{"compound": "ordered Sc0.8In0.2N", "space_group": "C2/m", "system": "neutral interstitial Li, 30-atom cell, from the pure elements", "method": "PBE+rVV10L", "remark": "doubtful: it includes the strain energy of another functional's geometry", "E_form [eV]": 2.37}
{"compound": "TiSn3S7Se", "system": "substitutional Sb impurity at the Sn site (next to 5 S and 1 Se) in a sheet, 16.7% Sb", "method": "r2SCAN", "E_vac − E_F [eV]": 5.93}
{"compound": "ordered Cd0.4Zn0.6S", "space_group": "Cm", "system": "neutral interstitial Zn, 30-atom cell, from the pure elements", "method": "PET-MAD-S 1.6 (machine-learned potential)", "E_form [eV]": 2.48}
{"compound": "galena (PbS)", "system": "(001) slab, 17.7 Å film", "method": "WC", "electron affinity (EA) [eV]": 3.39, "expt.": "PbS (Fm-3m): electron affinity 4.6 eV (300 K)"}
{"compound": "Fe2O3", "space_group": "R-3c", "method": "LDA", "net magnetization [μB/atom]": 0.40, "expt.": "saturation moment per atom 0.002 μB (α (hematite), in a saturating field, along perpendicular to [111], weak ferromagnetic moment of canted antiferromagnet)"}
{"compound": "Ba2N", "space_group": "R-3m", "system": "(11-20) slab, 9.8 Å film", "method": "optB86b-vdW", "remark": "doubtful: it includes the strain energy of another functional's geometry", "specific surface energy [J m-2]": 0.41}
{"compound": "ordered Ga0.8Al0.2Sb", "space_group": "Cm", "system": "substitutional P impurity at the Sb site (site 1 of 5), 1 in 15", "method": "LDA", "remark": "doubtful: it includes the strain energy of another functional's geometry", "substitutional energy [eV]": -0.34}
{"compound": "Ti2GeSiO8", "space_group": "C2", "method": "MACE-MPA-0 (machine-learned potential)", "heat of formation [eV per atom]": -2.76}
{"compound": "tetragonal Cu2HgI4", "system": "(101) slab, 11.1 Å film", "method": "PBE", "specific surface energy [J m-2]": 0.06}
{"compound": "Hf2SnS6", "space_group": "C2/m", "system": "two-dimensional structure, 2 layers", "method": "PBE+D3(BJ)", "cleavage energy [J m-2]": 0.37}
{"compound": "ZnSiO3", "space_group": "P-1", "system": "neutral Zn-site vacancy, 30-atom cell", "method": "PBEsol+D3(BJ)", "remark": "doubtful: the moment doesn't fit the electron count, so bands are partly filled on this k-mesh", "calculated largest spacing between adjacent energy levels near the Fermi level [eV]": 3.334, "calculated energy gap between occupied and unoccupied states [eV]": 0.000}
{"compound": "NiIr3Ge2Si2", "space_group": "Fmm2", "method": "RPBE", "remark": "doubtful: it includes the strain energy of another functional's geometry", "energy relative to the composition-weighted average of Ni2GeSi and Ir2GeSi in their Pmm2 forms [meV/atom]": 0.222}
{"compound": "B1 HfC", "system": "(001) slab, 11.4 Å film", "method": "LDA", "E_vac − E_F [eV]": 4.49, "expt.": "HfC (Fm-3m): work function 4.63 eV"}
{"compound": "Ti3Nb3Al2C4", "space_group": "P-3m1", "method": "PET-OMat-S (machine-learned potential)", "bulk modulus K [GPa]": 171}
{"compound": "LiBr", "system": "(001) surface slab, about 14 Å thick", "method": "PBE", "electron affinity (EA) [eV]": 1.19}
{"compound": "α-quartz GeO2", "space_group": "P3221", "method": "r2SCAN", "remark": "doubtful: it includes the strain energy of another functional's geometry", "heat of formation [eV per atom]": -1.73, "expt.": "formation enthalpy -132.58 kcal/mol (hexagonal, 298 K, fluorine bomb calorimetry)"}
{"compound": "ZrTa2C3", "space_group": "P-3m1", "system": "neutral Ta-site vacancy, 24-atom cell", "method": "PBEsol", "mean outward NN displacement Δr around the defect [Å]": 0.057, "maximum change in position of a host atom [Å]": 0.067}
{"compound": "anatase TiO2", "space_group": "I41/amd", "system": "(110) surface, 5.3 Å film", "method": "PBE", "IP [eV]": 7.22, "expt.": "TiO2 (anatase, I41/amd): ionisation energy 7.3 eV (valence band maximum relative to vacuum)"}
{"compound": "CaV2O6", "space_group": "C2/m", "system": "(010) surface, 7.3 Å film", "method": "PBE", "electron affinity (EA) [eV]": 4.32}
{"compound": "HfTiSi4", "space_group": "F222", "system": "neutral Si vacancy (next to 3 Hf, 9 Si and 2 Ti), 36-atom cell, from the pure elements", "method": "PET-MAD-S 1.6 (machine-learned potential)", "E_form [eV]": 1.90}
{"compound": "Ti5SiN8", "space_group": "I-4", "system": "neutral Si-on-Ti antisite defect (site 1 of 2), 28-atom cell, from the pure elements", "method": "LAK", "remark": "doubtful: it includes the strain energy of another functional's geometry", "E_form [eV]": 0.61}
{"compound": "W3Au5", "space_group": "Im-3m", "method": "r2SCAN", "D(E) averaged from about 0.4 eV below to about 0.4 eV above E_F [states/eV per atom]": 0.937}
{"compound": "α-CaAlF5", "system": "substitutional In impurity at the Al site, 1 in 4", "method": "r2SCAN0", "calculated largest spacing between adjacent energy levels near the Fermi level [eV]": 9.469, "calculated energy gap between occupied and unoccupied states [eV]": 9.469}
{"compound": "CuZnO2", "system": "(110) film, about 8 Å thick ({110} on the underlying tetragonal axes)", "method": "PBEsol", "IP [eV]": 4.77}